Calculated properties

DFT (PBEsol) run on C4 Si3 Zr1 (space group Amm2) finished: bulk modulus = 188 GPa
r²SCAN+SOC run on MoP (space group Cmcm) finished: volume = 14.0 Å³/atom; vs experiment: MoP (P-6m2): volume 14.35 Å³/atom (diffraction)
r2SCAN meta-GGA run on Ru5Ni (space group P-6m2), +2.4% uniaxial strain along [1-100] finished: lowest optical phonon at the zone centre (negative if imaginary) = 80.93 cm⁻¹
HSE06 hybrid DFT run on Au2 Ca1 Mg1 (space group P4/mmm), applied [100]–[001] shear of +2.4% finished: lowest optical phonon at the zone centre (negative if imaginary) = 58.10 cm⁻¹
DFT (PBEsol) run on As2 Be1 Cd1 P2 Sr4 (space group Pm) finished: mean electron effective mass = 0.73 m_e
SevenNet-0 (machine-learned potential) run on O6 Pd1 Pt1 Sr2 (space group P312) finished: transverse speed of sound in a polycrystal = 2.229 km/s, elastic Debye temperature = 296.2 K
PET-OMAD-S (machine-learned potential) run on In6GaP2As5 (space group R3m) finished: shear modulus (Hill average) = 26.85 GPa, Young's modulus (Hill average) = 69.67 GPa, elastic constant C11 = 98.10 GPa, elastic constant C12 = 38.22 GPa, elastic constant C13 = 33.40 GPa, elastic constant C33 = 109.5 GPa
DFT (PBEsol) run on Ru1 V2 (space group P-3m1), in the Ta2Ru lattice finished: resistivity times mean free path, ρλ (along c) = 12.68 10⁻¹⁶ Ω m²
DFT (PBEsol) run on Cs1 H6 Ir1 K1 Rb1 (space group F-43m) finished: mean electronic relative permittivity = 3.639, long-wavelength refractive index (mean over directions) = 1.908, birefringence (extraordinary less ordinary index) = 0.000
r2SCAN meta-GGA run on Co4 Nb2 W3 (space group P-3m1) (remark: without LO-TO splitting) finished: highest zone-center phonon frequency = 245 cm-1
DFT (PBEsol) run on Fe1 Rh2 Ta3 (space group P4/mmm) finished: formation energy = -0.35 eV/atom
r2SCAN meta-GGA run on BaZrS3 (barium zirconium sulfide) (space group Cmmm) (remark: doubtful) finished: hole mass (harmonic mean over directions) = 0.681 m_e
B3LYP run on Cu2 Mg1 Se4 Sn1 (space group I-4), applied [110]–[001] shear of +3% finished: calculated band gap = 1.21 eV
r2SCAN meta-GGA run on Cu1 P1 Ru1 (space group F-43m) finished: formation energy = -0.30 eV/atom
DFT (PBEsol) run on Ag2 Sc1 Si2 (space group I4/mmm), in the EuAg2Si2 lattice finished: density of states within about 0.2 eV of the Fermi level = 0.294 states/eV per atom
r2SCAN meta-GGA run on Hf5AlN4 (space group I4/m), at 6 GPa finished: lattice constant a = 7.389 Å, lattice constant c = 4.698 Å, density = 12.63 g/cm³, mean distance to the nearest neighbour = 2.225 Å, mean distance from the Al site to its 6 nearest neighbours = 2.454 Å
r2SCAN meta-GGA run on La1 Li1 Se2 (space group P-3m1) finished: formation energy = -1.92 eV/atom
DFT (PBEsol) run on Au1 Ca2 Pd1 (space group Fm-3m) finished: formation energy = -0.69 eV/atom
MS1 run on Ba1 Br2 Ca1 F2 (space group P4mm) finished: mean electron effective mass = 0.61 m_e
DFT (PBEsol) run on Hg1 S3 Te3 Zn5 (space group P3m1) finished: shear modulus (Hill average) = 22.05 GPa, Young's modulus (Hill average) = 58.52 GPa, elastic constant C11 = 84.73 GPa, elastic constant C12 = 41.52 GPa, elastic constant C13 = 35.52 GPa, elastic constant C33 = 115.2 GPa
B3LYP run on roquesite (copper indium sulfide), -1% isotropic strain within the (100) plane finished: volume = 22.5 Å³/atom; vs experiment: unstrained CuInS2 (I-42d): volume 21.04 Å³/atom (diffraction)
r2SCAN meta-GGA run on Ac1 Ag2 B1 S4 (space group I222) finished: longest distance from Ag to its first shell of neighbours = 2.593 Å
DFT (PBEsol) run on As1 Ga1 In3 Sb3 (space group R3m) finished: formation energy = -0.09 eV/atom
DFT (PBEsol) run on Al3 Co1 Ni1 Ru1 (space group P4mm), -1% isotropic strain within the (110) plane (remark: without LO-TO splitting) finished: highest zone-center phonon frequency = 407 cm-1